Mg$_{2}$Sn$_{2}$P$_{3}$As (space group C2), +1.5% equibiaxial strain in (001) by HSE06 -> maximum first-shell As–neighbour separation r$_{max}$ 2.639 Å, ε$_{⊥}$ (normal to the (001) plane) -1.313 %
FeCd2Ag (space group P4/mmm), +2% biaxial strain in the (001) plane by HSE12s (remark: doubtful; without LO-TO splitting) -> highest Γ-point phonon frequency 163 cm^-1
Nb$_{5}$Ag (space group P4/mmm) by PBEsol -> elastic constant C$_{33}$ 232.3 GPa, elastic constant C$_{44}$ 24.78 GPa, VRH Poisson's ratio 0.395, aggregate compressional wave velocity V$_{P}$ 4.963 km/s, transverse sound velocity v$_{t}$ of the polycrystalline aggregate 2.066 km/s, Debye temperature Θ$_{D}$ from the average sound velocity 268.0 K
Zn$_{4}$S$_{2}$SeTe (space group I$\bar{4}$2m) by PET-MAD-S 1.6 (machine-learned potential) -> G$_{H}$ 30.13 GPa, Young's modulus E in the Hill approximation 77.87 GPa, elastic constant C$_{11}$ 88.07 GPa, elastic constant C$_{12}$ 49.44 GPa, elastic constant C$_{13}$ 49.88 GPa, elastic constant C$_{33}$ 87.80 GPa
Sc3S2 (space group R-3m) by SCAN+rVV10 -> near-Fermi-level density of states (DOS, window half-width ≈ 0.2 eV) 0.844 states/eV per atom
MgZrAu$_{2}$Si$_{2}$ (space group P$\bar{6}$m2) by PBEsol -> frequency of the lowest Γ-point optical mode (negative values denote imaginary frequencies) 82.44 cm^-1
Cu$_{6}$BSn$_{2}$ (space group Fm$\bar{3}$m) by GAM -> formation energy per atom 0.17 eV/atom
V6WPt (space group I4/mmm) by HSE06 -> near-Fermi-level density of states (DOS, window half-width ≈ 0.2 eV) 0.418 states/eV per atom, G$_{H}$ 89.63 GPa, Young's modulus E in the Hill approximation 239.9 GPa, elastic constant C$_{11}$ 370.4 GPa, elastic constant C$_{12}$ 215.9 GPa, elastic constant C$_{13}$ 158.4 GPa
SiC (space group Imm2), external pressure of 10 GPa by GFN1-xTB (tight binding) -> frequency of the lowest Γ-point optical mode (negative values denote imaginary frequencies) 246.0 cm^-1
zinc-blende BP (space group F$\bar{4}$3m), +2% [110] uniaxial strain, lateral dimensions fixed by HSE06 -> calculated energy gap 1.85 eV; vs measured: unstrained BP (F-43m): band gap 2.1 eV
Si2STe2Se (space group Cm) by LDA -> CBM effective mass 0.44 m0
kesterite Cu$_{2}$ZnSnSe$_{4}$ (space group I$\bar{4}$) by PET-OMat-S (machine-learned potential) (remark: without LO-TO splitting) -> highest Γ-point phonon frequency 210 cm^-1; vs measured: highest zone-centre phonon 236 cm⁻¹ (powder, Raman)
ZnAl$_{2}$O$_{4}$ spinel (space group Fd$\bar{3}$m) by optB86b-vdW -> volume 9.6 Å3/atom; vs measured: volume 9.46 Å³/atom (diffraction)
tetragonal HfO$_{2}$, (110) plane strained biaxially by +3%, remaining dimensions unchanged by PBEsol -> strain-induced change in total energy 25.63 meV per atom, direction-averaged in-plane stress σ$_{ip}$ (positive for tension) 12.02 GPa
LaAu$_{2}$Cu$_{2}$ (space group I4/mmm) by r²SCAN -> formation energy per atom -0.41 eV/atom
Ba$_{2}$Au (space group P$\bar{3}$m1) by WC (remark: without LO-TO splitting) -> highest Γ-point phonon frequency 103 cm^-1
Ni$_{2}$AuGa (space group P4/mmm), +1.2% equibiaxial strain in (001) by PET-OMat-S (machine-learned potential) (remark: without LO-TO splitting) -> highest Γ-point phonon frequency 226 cm^-1
Mn$_{3}$CdN (space group Pm$\bar{3}$m) by HSE06 (remark: not the ground state; without LO-TO splitting) -> highest Γ-point phonon frequency 484 cm^-1
InAl$_{2}$N$_{3}$ (space group P3m1) by PET-OMAD-S (machine-learned potential) -> mean κ$_{lat}$ (T = 300 K) 74.60 W m⁻¹ K⁻¹, basal-plane (⊥ c) lattice thermal conductivity at T = 300 K 93.01 W m⁻¹ K⁻¹, c-axis κ$_{lat}$ at 300 K 37.76 W m⁻¹ K⁻¹, mean phonon thermal conductivity κ$_{ph}$ at 300 K, excluding phonon-isotope scattering 75.02 W m⁻¹ K⁻¹
CsLiPtF6 (space group P312) by PBEsol+U -> calculated energy gap 2.64 eV
InGa$_{5}$B$_{2}$As$_{8}$ (space group R3m) by HISS+SOC -> volume 20.8 Å3/atom
Mg$_{3}$GeSe$_{4}$ (space group I$\bar{4}$2m) by SevenNet-0 (machine-learned potential) -> formation energy per atom -0.93 eV/atom
Ag2PbSiS2Se2 (space group C2) by PBEsol0 -> calculated lowest direct band-gap energy E$_{dir}$ 2.451 eV
CsTaF$_{6}$ (space group Fm$\bar{3}$m) by HSE06 (remark: without LO-TO splitting) -> highest Γ-point phonon frequency 701 cm^-1